Calculated properties

ordered GaP₀.₂₅As₀.₅Sb₀.₂₅ (space group #25) by DFT (LDA) (remark: doubtful: the gap is so narrow that the bands may be crossed or inverted) → calculated energy band gap 0.1 eV
alpha-PbO2-type titanium(IV) oxide by r²SCANh → calculated energy band gap 3.8 eV; vs experimental value: TiO2 (Pbcn): band gap 3.18 eV (powder, nanostructure, valence-loss EELS and UV-VIS diffuse reflectance)
Pd₂InSb (space group #51), (010)-plane biaxial strain: +2%, cell clamped out of plane by DFT-PBE → calculated energy band gap 0.0 eV
ordered CdS₀.₂₅Se₀.₅Te₀.₂₅ (space group #8) by HSE06@PBE → calculated energy band gap 1.1 eV
VCo₃Si₈ (space group #65) by DFT-PBEsol → calculated energy band gap 0.0 eV
ZrPtGe₂ (space group #31), +3.6% equibiaxial strain in (010) by PBE+SOC → calculated energy band gap 0.0 eV
Bi₂RuFeO₆ (space group #146), +2.25% shear deformation between [1-100] and [0001] by DFT-PBEsol → calculated energy band gap 0.0 eV
α-cristobalite silicon(IV) oxide by DFT-PBE → calculated energy band gap 5.5 eV; vs experimental value: SiO2 (hexagonal, P3121): band gap 8.9 eV (direct)
Sc2GaN3 (space group P-3m1) by GW (G₀W₀@PBE) → calculated energy band gap 1.8 eV
LiMgAuSn (space group F-43m) by DFT (LDA) → calculated energy band gap 0.0 eV
In₄AlN₃Sb₂ (space group #160) by revPBE → calculated energy band gap 0.0 eV
Al3P2As (space group C222), +2.4% biaxial strain in the (001) plane by HSE06@PBE → calculated energy band gap 1.9 eV
ordered Ge₀.₂₅Si₀.₇₅ (space group #160), -3% equibiaxial strain in (0001) by GW (G₀W₀@PBE) → calculated energy band gap 0.7 eV
ZrTiS4 (space group P-3m1), +1.2% biaxial strain in the (0001) plane by DFT-HSE06 (remark: doubtful: the step to a band edge, which was taken from another method's bands, may not hold here) → calculated energy band gap 0.8 eV
Bi3InSeSTe4, sheet by DFT-PBEsol → calculated energy band gap 0.7 eV
PbSnSe₂Te, nanosheet by DFT (LDA) → calculated energy band gap 0.0 eV
Zr2Ni (space group I4/mcm), at 2 GPa by AM05 → calculated energy band gap 0.0 eV; vs experimental value: Zr2Ni (I4/mcm) at ambient pressure: band gap 0 eV (a metal, no gap)
Ti₂ZrMoC₄ (space group #12), (001)-plane biaxial strain: +2.25%, cell clamped out of plane by DFT-PBE → calculated energy band gap 0.0 eV
lithium zinc nitride (space group #129) by r²SCAN0 → calculated energy band gap 3.3 eV; vs experimental value: LiZnN (F-43m): band gap 1.98 eV (photoacoustic spectroscopy)
HfVSe4 (space group P-3m1), +2% biaxial strain in the (0001) plane by PBE+D3(BJ) → calculated energy band gap 0.0 eV
tin(IV) hydride (space group #50) by PBE+D3(BJ) → calculated energy band gap 4.8 eV
Pd₃Sn (space group #187), +1.2% equibiaxial strain in (0001) by DFT (LDA) → calculated energy band gap 0.0 eV
2H-tungsten(IV) selenide by DFT (LDA) → calculated energy band gap 0.8 eV; vs experimental value: band gap 1.2 eV (2H, bulk, indirect)
SnSSe (space group #186), with the lattice vectors of ReSSe by DFT (LDA) → calculated energy band gap 0.0 eV; vs experimental value: SnSSe (alloy, P-3m1): band gap 1.59 eV (nanostructure, diffuse reflectance)
LiAgSe (space group #129), -1% equibiaxial strain in (001) by DFT (LDA) → calculated energy band gap 0.0 eV
ordered InAs₀.₅Sb₀.₅ (space group #115) by DFT-HSE06 → calculated energy band gap 0.0 eV; vs experimental value: InAs0.5Sb0.5 (alloy, zinc blende, F-43m): band gap 0.11 eV (film, 5 K, magneto-infrared transmission)
NaHZnSiO4 (space group P212121) by HSE06@PBE → calculated energy band gap 5.4 eV
10H-carborundum (space group #156) by DFT-PBEsol → calculated energy band gap 1.9 eV; vs experimental value: SiC (phase not stated): band gap 2.99 eV (indirect)
2H-WTe2 (space group P63/mmc), -1.5% biaxial strain in the (0001) plane by PBE0@PBE → calculated energy band gap 1.7 eV; vs experimental value: WTe2 (1T', 6-layer polytype): band gap 0.06 eV (quantum spin Hall monolayer on bilayer graphene/6H-SiC, ARPES)
Mo4SSe7 (space group Pm), -1.5% biaxial strain in the (001) plane by r²SCAN+D3(BJ) → calculated energy band gap 1.0 eV
NaBH4 (space group P42/nmc) by HSE06@PBE → calculated energy band gap 7.4 eV
ordered K₀.₅Na₀.₅GaO₂ (space group #1) by DFT-PBEsol → calculated energy band gap 3.0 eV